crystal & space group & case & method & remark & result & experiment \\
\hline
ordered In$_{0.5}$Ga$_{0.5}$As$_{0.5}$Sb$_{0.5}$ & Cm & (010)-oriented surface, thickness t = 6.5 Å & PBEsol & - & ionization potential (IP) 4.81 eV & - \\
InAl$_3$Ga$_2$Se$_5$S & Cm & - & r2SCAN-L & - & calculated band gap 1.50 eV & - \\
Ba$_2$VO$_4$ & I4/mmm & - & PBEsol+U+SOC & - & calculated band gap 0.96 eV & - \\
YAu & - & (100)-oriented film, ca. 11 Å thick & PBEsol & - & length of lattice vector a 4.607 Å; unit-cell edge length b 10.84 Å; mean distance to the closest neighbouring atom 2.935 Å; thickness excluding van der Waals radii 9.133 Å & - \\
CaMo$_2$O$_4$ & Cmcm & - & PBEsol+DMFT & - & largest paramagnetic-state d-shell local moment at long times 0.486 Bohr magnetons; max. instantaneous d moment 1.691 Bohr magnetons & - \\
alpha-germanium(II) telluride & R3m & Cr dopant on a Ge site, 12.5% Cr doping & MGGAC & - & calculated HOMO-LUMO gap 0.000 eV & - \\
Rb$_3$K$_2$CuSb$_2$ & R-3m & Ra dopant on a Rb site (next to 3 Cu, 4 K, 4 Rb and 3 Sb), on 1 of 12 sublattice sites & r2SCAN+D3(BJ) & doubtful & substitution energy E$_{sub}$ 0.63 eV & - \\
Mo$_2$RuCu & P4mm & (110)-oriented surface, thickness t = 4.5 Å & PBEsol & - & electron work function 4.67 eV & - \\
tetragonal silver tantalate & - & - & HSE06 & - & volume per atom 12.2 Å3/atom & AgTaO3 (R3c): volume = 12.10 Å³/atom (diffraction) \\
Zn2SbPI2 & Pm & - & PBE0 & - & median optical excitation energy 5.712 eV & - \\
β-Mn$_3$Al$_9$Si & - & Ga dopant on an Al site (13-fold site), on 1 of 18 sublattice sites & PBEsol+DMFT & - & largest paramagnetic-state d-shell local moment at long times 0.934 Bohr magnetons; max. instantaneous d moment 2.097 Bohr magnetons & - \\
BaPt$_2$GeBi & P2$_1$/m & (100)-oriented surface, thickness t = 4.8 Å & HISS & - & electron work function 3.09 eV & - \\
TiCr3C2Si2 & P3m1 & Ge substituting for C (next to 3 Cr and 3 Ti), 1 in 8 & r2SCAN & doubtful: it includes the strain energy of another functional's geometry & substitution energy E$_{sub}$ 4.29 eV & - \\
Zr2Ir3PtSi4 & P-4m2 & neutral Zr vacancy, 30-atom cell, from the pure elements & HSE06 & doubtful: it includes the strain energy of another functional's geometry & defect formation energy 4.08 eV & - \\
Sc6IrAg5 & C2/m & neutral Sc-on-Ag antisite (site 2 of 3), 36-atom cell & r2SCAN & - & mean radial shift ⟨Δr⟩ of the defect's first neighbours (negative if inward) -0.002 Å; maximum change in position of a host atom 0.188 Å & - \\
ordered Hf$_{0.5}$Zr$_{0.25}$Ti$_{0.25}$N & R-3m & - & PBEsol+DMFT & - & largest paramagnetic-state d-shell local moment at long times 0.115 Bohr magnetons; max. instantaneous d moment 1.440 Bohr magnetons; mass enhancement m*/m 1.099 & - \\
δ′-dititanium nitride & - & Ag dopant on a Ti site, on 1 of 20 sublattice sites & PET-MAD-S 1.6 (machine-learned potential) & - & substitution energy E$_{sub}$ 3.67 eV & - \\
ordered Ba$_{0.5}$Sr$_{0.5}$AgZn & P-3m1 & - & optB88-vdW & doubtful: it includes the strain energy of another functional's geometry & heat of formation -0.34 eV per atom & - \\
Ni$_2$AgAl$_3$ & P3m1 & - & EAM (force field) & doubtful: it relaxed to a cell whose proportions differ from the given one's by over 8% & lowest ω$_{opt}$(Γ) (< 0 if imaginary) 50.11 cm-1 & - \\
CsO$_4$Br & I4$_1$/amd & (001)-oriented surface, thickness t = 11.1 Å & r2SCAN & - & ionization potential (IP) 7.66 eV & - \\
SrLaAsS & R3m & (11-20)-oriented surface, thickness t = 6.5 Å & N12-SX & - & electron affinity χ 2.55 eV & - \\
NbVW2Ti4C8 & C2/m & - & PBEsol & - & density of states within about 0.4 eV of the Fermi energy 0.364 states/eV per atom; NbWTi$_2$C$_4$–VWTi$_2$C$_4$ mixing energy (R-3m endmembers as reference) 6.811 meV per atom & - \\
SrPdAl3 & I4mm & (100) surface, 10.8 Å film & r2SCAN+rVV10 & doubtful & density of states within about 0.2 eV of the Fermi energy 0.512 states/eV per atom & - \\
CaTaGe & P4/nmm & - & optPBE-vdW & doubtful: it includes the strain energy of another functional's geometry & heat of formation -0.43 eV per atom & - \\